Computed values

PET-OMat-S (machine-learned potential) predicts that Pb4SiIBr3 [P-43m] has a volume of 42 Å³ per atom. PBEsol predicts that SnSi2 [P-3m1] has a volume of 24 Å³ per atom. MACE-MPA-0 (machine-learned potential) gives ZnHgSTe [R3m] a volume of 28 Å³ per atom. PBE predicts that ScAlIn2O6 [R3] (-1.5% uniaxial strain along [0001]) has a volume of 12 Å³ per atom. LDA gives CaMnSe2 [I4_1/amd] a volume of 21 Å³ per atom. r2SCAN+D3(BJ) gives TaWMo2S8 [Imm2] (+2.4% biaxial strain in the (010) plane) a volume of 19 Å³ per atom. r2SCAN+D3(BJ)-ATM+SOC predicts that cubic NaTaO3 [Pm-3m] (at 16 GPa) has a volume of 11 Å³ per atom. As measured, NaTaO3 (Pm-3m) at ambient pressure has a volume of 12.15 Å³/atom (diffraction). LDA gives Mn2FeCo [Pmmm] a volume of 10 Å³ per atom. rSCAN predicts that RbCdBr3 [P6_3mc] has a volume of 34 Å³ per atom. rev-vdW-DF2 predicts that CdSn2ZnO4 [Imm2] (at 1.5 GPa) has a volume of 16 Å³ per atom. CHGNet 0.3.0 (machine-learned potential) gives fluorite-type CoSi2 [Fm-3m] (at 4 GPa) a volume of 13 Å³ per atom. Experimentally, CoSi2 (Fm-3m) at ambient pressure has a volume of 12.87 Å³/atom (diffraction). r²SCAN gives Ag2Cu2PF [P4mm] a volume of 16 Å³ per atom. PET-OMat-S (machine-learned potential) predicts that Zn4SnSe4Te [R3m] has a volume of 30 Å³ per atom. r²SCAN gives Mg3Zn5S8 [Pm] (-2% biaxial strain in the (100) plane) a volume of 20 Å³ per atom. SevenNet-0+D3(BJ) (machine-learned potential) predicts that ScLuO3 [R-3c] has a volume of 13 Å³ per atom. MACE-MPA-0+D3(BJ) (machine-learned potential) predicts that MoSSe [P-6m2] has a volume of 19 Å³ per atom. PBEsol gives Cd2SSe [P3m1] (+1.5% uniaxial strain along [11-20]) a volume of 26 Å³ per atom. LDA predicts that B2 CoFe [Pm-3m] (+1.6% uniaxial strain along [001]) has a volume of 11 Å³ per atom. When unstrained CoFe (Pm-3m) is measured, the volume is 11.66 Å³/atom (diffraction). PET-MAD-S 1.6 (machine-learned potential) gives B2 RuSi (at 12 GPa) a volume of 12 Å³ per atom. PET-OMat-S (machine-learned potential) gives Ag2ClBr [R-3m] (+3% biaxial strain in the (0001) plane) a volume of 24 Å³ per atom. PBEsol predicts that YSc2Al3N6 [Cm] has a volume of 13 Å³ per atom. PBEsol gives WAl3 [I4/mmm] a volume of 15 Å³ per atom. MACE-MPA-0+D3(BJ) (machine-learned potential) predicts that MgCd3Se4 [Amm2] (+1.5% uniaxial strain along [100]) has a volume of 28 Å³ per atom. PBE+D3(BJ) gives Sr4GeBr4 [P-43m] a volume of 41 Å³ per atom.